## 2H-AlN(10-10) surface, 5.4 Å film
PBE+D3 results
electron affinity (EA): 2.91 eV
expt.: AlN (wurtzite, P63mc): electron affinity 1.9 eV (298 K)

## ZrV2O6H2, neutral H vacancy in a sheet, 33-atom cell
DFT-PBE results
remark: doubtful
valence band maximum below the vacuum level: 5.79 eV

## ScTaO4 [I41/a]
DFT-PBEsol results
remark: doubtful: it includes the strain energy of another functional's geometry
formation energy: -3.23 eV per atom

## Cd1 Hg1 S3 Zn1 [P3m1], antimony replacing sulfur (SbS) (next to 1 Cd and 3 Zn), 8.33% Sb
DFT-PBEsol results
remark: doubtful: the moment doesn't fit the electron count, so bands are partly filled on this k-mesh
total spin moment m_s of the cell: 0.556 Bohr magnetons
largest single-site spin moment (m_max): 0.111 Bohr magnetons

## Mg1 Re1 Ta1 Zn1 [F-43m], vanadium replacing rhenium, 1 in 8
PET-OMat-S (machine-learned potential) results
ΔE_sub: 1.03 eV

## Ti4CN3 [C2/m], (010) surface, 4.5 Å film
DFT-PBEsol results
average DOS within approximately ±0.2 eV of the Fermi level: 0.419 states/eV per atom

## matlockite-type BaFBr [P4/nmm]
HSE06@PBE results
calculated widest gap in the density of states around E_F: 5.982 eV
calculated occupied-unoccupied gap: 5.982 eV
expt.: band gap 8.3 eV (excitation spectrum threshold)

## Ca1 Cd1 O6 Sn2 [R3]
DFT (LDA) results
m_e*: 0.24 m_0

## Re1 S3 Se1 Sn1 [P3m1], aluminum replacing tin (AlSn), 1 in 4
vdW-DF-cx results
remark: doubtful: it includes the strain energy of another functional's geometry
ΔE_sub: -2.04 eV

## Al1 N2 Ti1(11-20) surface [P3m1], 7.9 Å film
PET-OMat-S (machine-learned potential) results
surface energy γ: 1.62 J/m2

## Cs2LiVS4 [Fddd]
DFT-PBEsol results
formation energy: -1.23 eV per atom

## ilmenite NaNbO3
DFT-PBE results
compression modulus: 78 GPa
expt.: NaNbO3 (Pbcm): bulk modulus 157.5 GPa (298 K)

## Br1 P1 Zn2 [P3m1], nanosheet, 2 layers
r²SCAN+D3(BJ) results
average nearest-neighbor distance ⟨d_NN⟩: 2.353 Å
thickness excluding van der Waals radii: 10.54 Å
mean interlayer d-spacing: 6.868 Å

## Al6 As4 P1 Sb1 [Cm]
DFT (r2SCAN) results
remark: doubtful: it includes the strain energy of another functional's geometry
energy relative to the composition-weighted average of Al3As2Sb and Al3As2P in their Imm2 forms: 10.01 meV atom⁻¹

## Al1 Ga2 N3 [I-4m2]
PET-OMAD-S+D3(BJ) (machine-learned potential) results
mean atomic volume: 10.9 Å³/atom

## C4 Nb1 Si3 [P3m1], nitrogen replacing carbon (NC) (site 2 of 4), 1 in 16
LAK results
remark: doubtful: it includes the strain energy of another functional's geometry
ΔE_sub: -2.20 eV

## Ag1 Cu2 Sn1 [P21/m]
DFT (LDA) results
average DOS within approximately ±0.2 eV of the Fermi level: 0.283 states/eV per atom

## KF [Fm-3m], (110) surface, 3.8 Å film
PBE+D3(BJ) results
electron affinity (EA): 1.00 eV

## C5 Si4 Ti1 [R3m]
DFT-PBE results
lattice parameter along the a axis: 3.140 Å
c-axis lattice parameter: 38.76 Å

## Al1 Ga5 Sb6 [Cm]
DFT (r2SCAN) results
remark: doubtful: the gap is so narrow that the bands may be inverted
direction-averaged hole mass m_h (harmonic mean): 0.046 m_0

## C2 Hf1 Sn1 [P-4m2]
DFT (LDA) results
mean atomic volume: 15.6 Å³/atom

## half-Heusler TaFeSb, neutral iron vacancy defect (VFe), 24-atom cell
DFT (r2SCAN) results
total spin moment m_s of the cell: 2 Bohr magnetons
largest single-site spin moment (m_max): 0.470 Bohr magnetons

## beta-Si3N4(0001) surface, 7.3 Å film
vdW-DF-C09 results
electron affinity (EA): 3.99 eV
expt.: Si3N4 (amorphous): electron affinity 2.1 eV

## ordered W0.5Mo0.5S2 [Cm], nanosheet, 2 layers
HSE06@PBE results
calculated E_g (direct): 2.232 eV
expt.: bulk W0.5Mo0.5S2 (alloy, P63/mmc): smallest direct gap 1.86 eV (300 K, A exciton transition energy, exciton binding not added)

## Cu2 In1 O4 Sc1 [C2/m]
MACE-MPA-0+D3(BJ) (machine-learned potential) results
min. optical phonon freq. at Γ (imag. as negative): 79.70 cm^-1

## WSSe [P-3m1], sheet, 3 layers
DFT (LDA) results
remark: doubtful
electron affinity (EA): 4.54 eV

## Y3LuO3S3 [Pm]
DFT-PBEsol results
energy relative to the composition-weighted average of Y4O3S3 and Lu4O3S3 in their Pm forms: 6.765 meV atom⁻¹

## S1 Se1 Sn1 [P63mc], nanosheet, 1 layer
rev-vdW-DF2 results
energy of cleavage: 0.29 J/m2

## C1 N5 Ti6 [P-1], boron replacing nitrogen (BN) (site 1 of 3), 1 in 10
r²SCAN+SOC results
average DOS within approximately ±0.4 eV of the Fermi level: 0.351 states/eV per atom

## Al1 C1 O1 Sc1 [P63mc], neutral hydrogen interstitial (H_{i}), 32-atom cell
DFT-PBEsol results
largest atomic shift in the host crystal: 0.116 Å

## tavorite FeSO4F [C2/c]
DFT-PBEsol results
remark: not the ground state
formation energy: -1.50 eV per atom

## ordered Ba0.25Sr0.75F2 [Pm-3m], neutral hydrogen interstitial (H_{i}), 24-atom cell
DFT (r2SCAN) results
largest atomic shift in the host crystal: 0.014 Å